Calculated properties

Cu2CdSiS2Se2 [Fmm2, #42], at a pressure of 2 GPa by evGW0@r2SCAN -> calculated smallest direct gap 1.537 eV
Hf4Nb4ZnIn [Cmmm, #65] by optB86b-vdW -> volume 19 Å³ per atom
La2GaNiB2N2 [P-4m2, #115] by PBEsol -> volume 13 Å³ per atom
CrNiSe2 [P-31m] by r2SCAN (remark: not the ground state; doubtful; without LO-TO splitting) -> highest zone-center phonon frequency 237 cm⁻¹
TiAsH [F-43m, #216] by r2SCAN -> volume 16 Å³ per atom
orthorhombic magnesium silicon nitride, biaxial ε_∥ = +1.5%, (100) plane by r2SCAN (remark: without LO-TO splitting) -> highest zone-center phonon frequency 944 cm⁻¹ [measured: unstrained MgSiN2 (wurtzite-derived orthorhombic, Pna21): highest zone-centre phonon 1026 cm⁻¹ (powder, Raman)]
PdAuAgIn2 [P3m1] by PBEsol -> lowest optical phonon at the zone centre (negative if imaginary) 59.38 cm⁻¹
ordered Si0.5Ge0.5 [P3m1, #156], at a pressure of 4.5 GPa by HSE06 -> calculated smallest direct gap 1.502 eV
SrCuNiP2 [I-4m2, #119] by optB88-vdW -> volume 16 Å³ per atom
PbCdSn2Se4 [P2/m, #10] by GAM -> calculated band gap 0.0 eV
Ga4AlN2As3 [R3m, #160], biaxial ε_∥ = +0.5%, (0001) plane by PET-OMat-S (machine-learned potential) -> volume 19 Å³ per atom
4H-silicon carbide [P63mc, #186], at a pressure of 5 GPa by PET-OMAD-S (machine-learned potential) -> elastic constant C44 149.6 GPa, Poisson's ratio (Hill average) 0.193, longitudinal speed of sound in a polycrystal 11.99 km/s, transverse speed of sound in a polycrystal 7.396 km/s, elastic Debye temperature 1123 K [measured: SiC (4H, P63mc) at ambient pressure: Poisson's ratio 0.14 (single crystal, 298 K), longitudinal speed of sound 13.5 km/s, Debye temperature 1300 K (300 K); SiC (hexagonal (4H, 6H), P63mc) at ambient pressure: C44 169 GPa (single crystal, one value given for both 4H and 6H); SiC (phase not stated) at ambient pressure: transverse speed of sound 7.54 km/s (ceramic, armour-grade tile, density 3.152 g/cm3, ultrasonic)]
CrRh5 [Cmmm, #65] by LDA -> calculated band gap 0.0 eV
NaKInGaF6 [F-43m, #216], +4.5% shear, axes [001] and [110] by HSE06+BSE -> binding energy of the lowest direct exciton 1.002 eV, energy of the lowest bright exciton 4.214 eV, refractive index at 589 nm with excitons 1.835
LaAuSe2 [Pnnm, #58], -4.5% biaxial strain parallel to (010), zero out-of-plane strain by PBEsol (remark: without LO-TO splitting) -> highest zone-center phonon frequency 226 cm⁻¹
KGdTe2 [R-3m, #166] by r2SCAN0 -> largest spin moment on one atom 6.855 μB
Sr2Ga3Al4Si [P-4m2, #115] by MACE-MPA-0 (machine-learned potential) -> shear modulus (Hill average) 20.78 GPa, Young's modulus (Hill average) 54.62 GPa, elastic constant C11 70.26 GPa, elastic constant C12 33.74 GPa, elastic constant C13 39.06 GPa, elastic constant C33 79.60 GPa
RhPdO2 [R-3m] by r2SCAN+rVV10 -> density of states within about 0.4 eV of the Fermi level 0.206 states/eV per atom
LaCu2Zn2B [P4/mmm, #123] by MACE-MPA-0 (machine-learned potential) -> bulk modulus 81 GPa
Cu5In [C2/m, #12], +3% biaxial strain parallel to (001), zero out-of-plane strain by LDA -> density of states within about 0.2 eV of the Fermi level 0.300 states/eV per atom, energy relative to the unstrained cell 25.18 meV/atom, mean in-plane stress, positive in tension 9.811 GPa
Cd2SeS [P-4m2], 1 + 1 superlattice by PBEsol (remark: doubtful) -> mean lattice thermal conductivity at 300 K 9.735 W/(m K), mean lattice thermal conductivity at 300 K with a single isotope of each element 10.05 W/(m K)
Sc4PAsBiSb [P2/m, #10] by PBEsol -> longitudinal speed of sound in a polycrystal 4.853 km/s, transverse speed of sound in a polycrystal 2.663 km/s, elastic Debye temperature 316.0 K
Ti2PdNi3Al2 [P-4m2, #115] by r2SCAN -> density of states within about 0.2 eV of the Fermi level 0.791 states/eV per atom
InAlGa2Sb4 [I-4, #82] by r2SCAN -> formation energy -0.2 eV per atom